DFT results

Crystal & Symmetry & Theory & Result & lab value \\
\hline
magnesite (MgCO3) & R-3c & revPBE+D3 & isotropic shear modulus 66.5 GPa; polycrystalline Young's modulus E 164 GPa; orientation-averaged Poisson's ratio 0.235; elastic stiffness c11 242 GPa; elastic stiffness c12 63.2 GPa; elastic stiffness c13 51.8 GPa & shear modulus = 69.9 GPa (Brillouin scattering), Young's modulus = 169.7 GPa (magnesite), Poisson's ratio = 0.247 (magnesite), C11 = 259 GPa (magnesite), C12 = 76 GPa (Brillouin scattering), C13 = 58.8 GPa (magnesite, 298 K) \\
β-CoAl & - & r²SCAN & mean atomic volume 11 Å³/atom & - \\